With r2SCAN+U, we obtain for Cs24Cr7MoO28 (P1) a formation enthalpy of -1.9 eV atom⁻¹. Calculations on a (101) slab of L10 AgPd with r2SCAN meta-GGA yield an electron work function of 4.8 eV. With r2SCAN+rVV10, we obtain for TaK₃Te₂Se₂ (Pnma, orthorhombic) a theoretical density of 4.16 g cm⁻³, an E_hull (compound itself excluded from the hull) of -9 meV/atom and an atomization energy per atom of 3.83 eV atom⁻¹. Calculations on ZrScAs₂ (I4₁/amd, tetragonal) with r2SCAN meta-GGA yield an atomic volume of 20 A^3/atom. Calculations on AlTa₄Ge (I422, tetragonal) with r2SCAN meta-GGA yield an elongation of the equilibrium crystal habit of 1, a flatness of the equilibrium crystal habit of 1.13, an area fraction of the dominant facet family in the Wulff shape of 39 %, a ⟨γ⟩_Wulff of 2.42 J/m2, an energy of formation for a particle 5 nanometres in size of 0.005 eV atom⁻¹ and a Wulff crystal sphericity of 0.96. Calculations on Ti₂CaO₄ (Cmcm, orthorhombic) with DFT (PBEsol) yield a modulus of rigidity of 103 GPa and a modulus of elasticity of 263 GPa. Calculations on Rh₂HfGd (P4/mmm, tetragonal) with r2SCAN meta-GGA (remark: the magnetic order is undecided) yield a net spin moment of 1.8 Bohr magnetons per atom. With HSE06 hybrid DFT, we obtain for TaCuO₃ (R3̄c, rhombohedral) a calculated min. direct gap of 2.14 eV and a calculated band gap including spin-orbit coupling of 2.06 eV. Measurements on it find a band gap of 2.23 eV (powder, diffuse reflectance). With r2SCAN meta-GGA, we obtain for Pr₃Si₂S₈Cl (C2/c, monoclinic) a theoretical density of 3.85 g cm⁻³ and an E_hull (compound itself excluded from the hull) of -3 meV/atom. Experimentally, it has a density of 3.972 g/cm³ (single crystal, X-ray density). With DFT (PBEsol), we obtain for ZnSr₂Li (Amm2, orthorhombic) (compare: mixture) a GGA-PBEsol atomic volume of 32.90 A^3/atom and an E_form at the PBEsol level of -0.058 eV atom⁻¹. Calculations on a (110) slab of Rh₂MgSi (Fm3̄m, cubic) with r2SCAN meta-GGA yield an electron work function of 4.4 eV. Calculations on lithium in an interstitial position in Ga₄SiO₈ (C2/m, monoclinic) with the study of a defect (r2SCAN, against HSE06's band edges) yield a defect formation energy for a midgap Fermi level, minimized over the allowed atomic chemical potentials of -0.23 eV and a formation energy of the interstitial with the Fermi level at midgap, referenced to the pure element of -2.57 eV. With r2SCAN+rVV10, we obtain for Tb₂PbSe₄ (P2/m, monoclinic) (remark: 4f moments left out) a net spin moment of 0.0 Bohr magnetons per atom. Calculations on Hf2ZrIrN (Cmcm) with r2SCAN meta-GGA yield an E_surf for the lowest-energy termination of the most easily formed face of 1.92 J/m2. Calculations on SnRhEr (P6̄2m, hexagonal) with r2SCAN meta-GGA (remark: 4f moments left out) yield a net spin moment of 0.0 Bohr magnetons per atom. Calculations on Mn₂Ge (Pnma, orthorhombic) with r2SCAN meta-GGA yield a theoretical density of 6.74 g cm⁻³, an E_hull (compound itself excluded from the hull) of 13 meV/atom, an atomization energy per atom of 3.61 eV atom⁻¹ and a density of states at the Fermi energy of 0.61 per eV per atom. With r2SCAN meta-GGA, we obtain for CuCo₈Hf₃ (R3m, rhombohedral) a formation enthalpy of -0.2 eV atom⁻¹. With HSE06 with spin-orbit coupling where it matters, at 300 K, we obtain for BeZn₃S₄ (I4̄2m, tetragonal) a hole density-of-states effective mass (HSE06) of 1.09 m_0. Calculations on a (211) slab of CdAs₂ (I4₁22, tetragonal) with r2SCAN meta-GGA (remark: may be polar) yield an E_surf of 0.6 J/m2. Calculations on Ga₂GeO₅ (P1̄, triclinic) with r2SCAN meta-GGA yield a shallow-donor binding energy in the hydrogenic effective-mass approximation of 44.7 meV, an orbit radius of a donor electron in the hydrogenic model of 15.0 angstrom and an ε_static (point-charge screening) of 10.6. With r2SCAN meta-GGA, we obtain for the (102) surface of LaNiAsH (P4/nmm) (no spin) an electron work function of 3.4 eV. With r2SCAN meta-GGA, we obtain for Mn₃BaO₆ (C2/m, monoclinic) a calculated energy gap of 0.0 eV. With r2SCAN meta-GGA, we obtain for interstitial B in Hf3ZrN2 (C2/m) a binding energy E_b of one inserted B atom of 1.09 eV, an effective volume of one added boron atom of 4.5 Å³ and a Δμ_tot of the cell upon incorporation of a single B atom of 0.00 μB. With r2SCAN+rVV10, we obtain for LiGe₃SbTe₅ (Cm, monoclinic) (no spin) a theoretical density of 5.93 g cm⁻³, an atomization energy per atom of 3.11 eV atom⁻¹ and a density of states at the Fermi energy of 0.01 per eV per atom.